Calculated properties

Crystal, Space group, Case, Method, Remark, Result, measured
SrCaPI, R3m, -, r²SCAN, -, E_f -1.71 eV per atom, -
15R-ZnS, R3m, +1.5% biaxial strain in the (0001) plane, r²SCAN, without LO-TO splitting, highest optical phonon frequency at Γ 335 cm^-1, unstrained ZnS (F-43m): highest zone-centre phonon = 277 cm⁻¹ (Raman scattering at room temperature)
ordered Mo₀.₂₅W₀.₇₅N₂, P6̄m2, -, r2SCAN+rVV10+SOC, -, mean atomic volume 9.4 Å³ per atom, -
MnRh, Pmma, -, HSE, not the ground state; doubtful, DOS within ~0.2 eV of EF 0.525 states/eV per atom; average Fermi velocity 5.277 10⁵ m/s, -
ordered Mg₀.₅Cd₀.₅S, P3m1, [11̄00] axis strained uniaxially by -1%, HSE, -, computed VBM–CBM gap 2.84 eV, -
Sr2ZnTeO6, C2/m, -, GGA-PBEsol, doubtful: two programs disagree under PBEsol, hole eff. mass (directional harmonic avg.) 1.736 m0, -
NbRu₂RhAl₂, P2/m, -, rev-vdW-DF2, -, mean atomic volume 14.4 Å³ per atom, -
MgCd2ZnS4, R3m, -, HSE03, -, computed lowest direct bandgap 2.339 eV; hole eff. mass (directional harmonic avg.) 0.522 m0; arithmetic mean of the Voigt and Reuss shear moduli 21.52 GPa; VRH Young's modulus 57.80 GPa; second-order elastic constant C11 94.94 GPa; second-order elastic constant C12 45.71 GPa, -
ordered Ge₀.₂Si₀.₈C, I4̄, -, GGA-PBEsol, -, n∞ (orientational average) 2.699, -
Nb₅Cr, Cmmm, pressure: 5 GPa, r²SCAN, -, d_max from Cr to its first coordination shell 2.831 angstrom; volume change -2.593 %, -
Ba₂BiTaO₆, R3̄, (101̄0)-plane biaxial strain: +1%, r²SCAN, without LO-TO splitting, highest optical phonon frequency at Γ 769 cm^-1, -
AgSn₂, Fm3̄m, same cell size and shape as CuSn₂, r²SCAN, doubtful, DOS within ~0.2 eV of EF 0.405 states/eV per atom; average Fermi velocity 12.05 10⁵ m/s, -